DFT results

Crystal, Symmetry, Theory, Result, observed
Sr4PtAu, P4/mmm, r²SCAN, average partial charge on strontium by Bader partitioning 1.20 e; average partial charge on platinum by Bader partitioning -2.49 e; average partial charge on gold by Bader partitioning -2.31 e, -
NaMgCoH6, F-43m, r²SCAN, formation enthalpy -0.3 eV/atom, -
Ca8MgPd2, C2/m, r²SCAN, volume-specific absorption cross-section σ_abs/V of a small sphere in H₂O (400–700 nm) 57 μm²/μm³; volume-specific absorption cross-section σ_abs/V of a small sphere in H₂O (700–1350 nm) 5.4 μm²/μm³, -
LaRu2SnP, P4/nmm, r²SCAN, real relative permittivity (n² − k²) at 633 nm -1.1; Im(ε) at 633 nm 21, -
YPd3Zn9, C2/m, r²SCAN, Y 4d orbital occupancy per atom 2.6; occupied Y 4d band centre relative to EF -2.33 eV; Pd 4d orbital occupancy per atom 9.5; occupied Pd 4d band centre relative to EF -3.55 eV; Zn 3d orbital occupancy per atom 10; occupied Zn 3d band centre relative to EF -7.53 eV, -
K2Hg3Ge2S8, Aea2, HSE06, calculated Eg (direct) 2.99 eV; calculated SOC-corrected band gap 2.32 eV; calculated SOC-corrected minimum direct gap 2.96 eV, optical gap 2.64 eV (at an unstated temperature)
Y3Co4Al4, I-43m, r²SCAN, elastic shear modulus 40.4 GPa; Young's modulus (Y) 104 GPa; ν 0.29; density ρ 5.25 g cm⁻³; bulk modulus (K) 81.7 GPa; universal anisotropic index 0.02, -
InW3Te3, P6_3/m, r2SCAN+rVV10, 5s-projected local density of states at the Fermi level per eV per indium atom 0.001; 5p-projected local density of states at the Fermi level per eV per indium atom 0.047; 5d-projected local density of states at the Fermi level per eV per tungsten atom 0.11; 5s-projected local density of states at the Fermi level per eV per tellurium atom 0.002; 5p-projected local density of states at the Fermi level per eV per tellurium atom 0.019, -